Computed values

crystal  space group  case  method  remark  result  experiment
Sc3GaO6  Ia-3  temperature: 300  Boltzmann equation in r2SCAN  -  mean phonon Γ/ω at room temperature (r2SCAN BTE) 2.22 %  -
Y₁₂Ni₆Pb  Im3̄  (321) face  DFT-r2SCAN  -  electron work function 3.24 eV  -
Fe6Ti4O15  P-1  -  r2SCAN+U  -  ΔEf -2.41 eV per atom  -
Rb₂Mg₂Si₂O₇  P3̄1m  -  DFT-r2SCAN  -  V/N 11.9 Å3/atom  -
IrCuB  Fdd2  -  DFT-r2SCAN  -  density ρ 12.62 g/cm^3; energy above the lowest-energy combination of other phases -40 meV per atom; cohesive energy (E_coh) 5.95 eV per atom; D(EF) 0.159 per eV per atom  -
beta-LaSc3(BO3)4  R32  -  r2SCAN+U  -  shear modulus G 47 GPa; elastic modulus 129 GPa  -
HgGa₄As₄Se  R3m  -  Boltzmann equation in r2SCAN  -  wave-like tunneling fraction of the lattice thermal conductivity at room temperature from the Boltzmann transport equation with r2SCAN 3.12 %; lattice thermal conductivity anisotropy ratio κ_max/κ_min at room temperature (BTE, r2SCAN) 5.52; 300 K lattice thermal conductivity (LTC) in the lowest-κ direction from r2SCAN Boltzmann transport calculations 1.02 W/m·K; mean phonon Γ/ω at room temperature (r2SCAN BTE) 2.46 %; BTE-calculated mean phonon thermal conductivity κph at room temperature using the r²SCAN functional 4.10 W/m·K; r²SCAN κl,avg at room temperature and grain size d = 20 nm 2.16 W/m·K  -
layered lithium trititanate  -  -  r2SCAN+rVV10  -  net spin moment 0.00 μ_B/atom  -
CuGeAsS  R3m  -  Boltzmann equation in r2SCAN  -  wave-like tunneling fraction of the lattice thermal conductivity at room temperature from the Boltzmann transport equation with r2SCAN 0.55 %; mean phonon Γ/ω at room temperature (r2SCAN BTE) 1.35 %  -
Y₁₁Mg₉Ni₄  Cmmm  -  r2SCAN, at 300 K with vibrations  -  vibrationally corrected r²SCAN volume at room temperature 24.82 Å3/atom  -
Ti₃AlC₂ (titanium aluminum carbide 312)  P6₃/mmc  -  DFT-r2SCAN  -  V/N 12.7 Å3/atom  -
Rb₂InGe₄As₇  P2₁/m  temperature: 300  Boltzmann equation in r2SCAN+rVV10  -  BTE-calculated mean phonon thermal conductivity κph at room temperature using the r²SCAN functional 1.95 W/m·K; lowest directional κL at room temperature (r2SCAN+vdW) 0.40 W/m·K; κL,max/κL,min (r2SCAN+vdW, 300 K) 11.16; r2SCAN+vdW average phonon linewidth-to-frequency ratio at room temperature 1.1 %; wave-like tunneling fraction of the lattice thermal conductivity at room temperature from the Boltzmann transport equation with r2SCAN 6.00 %  -
Sc5HfN4  C2/m  -  DFT-r2SCAN  -  ΔEf -1.71 eV per atom  -
AgZn₂AlTe₄  I4̄2m  -  HSE06, with r2SCAN's spin-orbit correction  -  calculated photodiode band gap 1.87 eV  -
beta-niobium oxynitride  -  -  DFT-r2SCAN  -  shear modulus G 124 GPa; elastic modulus 321 GPa  -
Sr₃Ta₄O₁₂  Im3̄  -  Ziman's formula (on r2SCAN's electron-phonon coupling, with PBEsol's spin-orbit correction)  -  r2SCAN phonon-limited temperature coefficient of resistivity α at room temperature with any correction for spin-orbit coupling 0.491 % per K  -
TiCrC₂  R3̄m  (101̄4) face, NM calculation  DFT-PBEsol  -  surface energy γ 1.48 J m-2  -
Ga₂GeTe  I4̄2d  (110) face  DFT-PBEsol  -  surface energy γ 0.57 J m-2  -
Nb5Ge  Cmmm  -  DFT-r2SCAN  -  shear modulus G 49 GPa; elastic modulus 135 GPa  -
BaBS₃  P2₁/c  -  Slack's formula on r2SCAN's elastic constants  -  lattice thermal conductivity at room temperature from the Slack model 0.2 W/m·K  -
BiIn₃Te₂  P3̄m1  -  r2SCAN+rVV10  -  shear modulus G 21 GPa; elastic modulus 55 GPa  -
Hf2Te3S3  Pm  -  r2SCAN+rVV10  -  V/N 25.3 Å3/atom  -
NiIrSi  Pnma  -  DFT-r2SCAN  -  density ρ 12.81 g/cm^3; energy above the lowest-energy combination of other phases 31 meV per atom; cohesive energy (E_coh) 6.01 eV per atom; D(EF) 0.60 per eV per atom  -
Li2CdGeS4  Pmn21  -  r2SCANh  without LO-TO splitting  top zone-centre optical mode 420 cm⁻¹  -
brookite (titanium dioxide)  -  gap: G0W0, wavelength: 589, thickness: 500  r2SCAN with independent particles and G0W0's gap  -  polarization anisotropy of the absorption onset 0.31 eV; α at λ = 589 nm 0.00 per μm; photovoltaic efficiency limit for an absorber thickness of 500 nm 0.0 %; high-frequency dielectric constant ε∞ in the independent-particle approximation 5.53; Abbe coefficient 19.9  TiO2 (P42/mnm): electronic permittivity 6.34 (average over crystal directions)
KBaPO₄ (potassium barium phosphate)  Pnma  -  DFT-r2SCAN  -  density ρ 4.13 g/cm^3; energy above the lowest-energy combination of other phases -33 meV per atom; cohesive energy (E_coh) 5.41 eV per atom  KBaPO4 (Pnma): density 4.14 g/cm³ (Eu-doped)
LuCo3Be2  P6/mmm  (10-12) surface  DFT-r2SCAN  -  electron work function 3.94 eV  -
Mg2OS  Pmmn  -  DFT-r2SCAN  -  lattice contribution to the thermal conductivity at room temperature, maximized over direction (Boltzmann equation, r2SCAN functional) 12.04 W/m·K  -
CuAu-I ordered InGaAs₂  P4̄m2  -  HSEsol  -  V/N 24.9 Å3/atom  -
NdNiGa₂  Cmmm  -  r2SCAN+rVV10  -  bulk modulus B 101 GPa  -
MgPb₂  P6₃/mmc  -  rev-vdW-DF2  -  ΔEf 0.00 eV per atom  -
Tl₂Ag₂GeTe₄  P2/c  element: Te  r2SCAN+rVV10, harmonic  -  minimum optical phonon frequency at q = 0 (r2SCAN, imaginary given as negative) -39 cm⁻¹; highest Γ-point phonon frequency without LO-TO splitting (r2SCAN) 206 cm⁻¹; softest cell-doubling zone-boundary phonon in r2SCAN (imaginary frequencies given as negative) -38 cm⁻¹; r2SCAN imaginary soft-mode frequency (most negative value, 0 if none) -39 cm⁻¹; maximum phonon wavenumber at the r2SCAN level 212 cm⁻¹  -